Q: What does GW (G0W0 from r2SCAN) give for γ-gallium(II) selenide (start: r²SCAN)?
A: The calculated band-gap energy is 2.10 eV.
Experimentally, it has a band gap of 2.0 eV.

Task: estimate the HSE result for beta-pearl ash.
Answer: calculated band-gap energy 5.52 eV

Q: What does r²SCAN give for AlBe₂AgS₄ (R3m)?
A: The calculated band-gap energy is 2.97 eV.

Task: estimate the HSE result for KSbP$_{2}$S$_{6}$ (#4).
Answer: calculated band-gap energy 3.11 eV
In experiments on it, the optical gap is 2.9 eV (give or take 0.1, at room temperature, by diffuse reflectance, on a powder).